At the DFT-PBE level, Ba2BiNbO6 (space group Cmc2_1) shows a calculated band gap Eg of 2.99 eV. Measurements on Ba2BiNbO6 (double perovskite, R-3) find a band gap of 2.8 eV (film, 300 K, UV-vis-NIR absorption). At the DFT (r2SCAN) level, K6Na3Rh2O9 (space group P-1) shows a largest site-resolved magnetic moment of 1.32 Bohr magnetons, a saturation magnetic polarisation Js of 0.00 T and a FM stabilisation energy against the most favourable competing order of -21 meV per magnetic atom.